compound; symmetry; system; theory; calculated electronic band gap [eV]; measured
tetragonal ordered NbVGe0.5Si0.5; #99; -; r2SCAN; 0.0; -
tetragonal Sr2TiSnO6; #127; with the lattice vectors of Sr2HfSnO6; PBE; 1.8; -
Ti2N2ClBr; -; sheet, on the lattice of Zr2N2ClBr; HSE06; 2.2; -
hexagonal ordered ScGa0.5Al0.5O3; #187; (10-10) plane strained biaxially by +1.5%, remaining dimensions unchanged; PBEsol; 2.9; -
MgLaYO4; I4mm; -; r2SCAN; 3.3; -
zinc-blende tin carbide; -; -; HSE03; 1.4; -
orthorhombic ordered Ba0.5Sr0.5ZrO3; #44; -; RPBE; 3.5; -
trigonal TaWSe2Te2; #156; -; PBE+D3(BJ); 0.0; -
cubic silver niobate; #227; -; HSE06; 2.4; AgNbO3 (phase not stated): band gap 2.86 eV
open-framework silicon (Si24); #63; uniaxial [010] strain of -3.6%, laterally clamped; vdW-DF-C09; 0.3; unstrained Si (Cmcm): band gap 1.29 eV (powder, optical absorption edge)
rhombohedral LiAg3H4F8; #166; P = 1.5 GPa; PBE0@PBE; 4.7; -
D019 trititanium aluminide; -; uniaxial strain ∥ [0001]: +1%; PBEsol; 0.0; unstrained Ti3Al (P63/mmc): band gap 0 eV (metallic, no gap)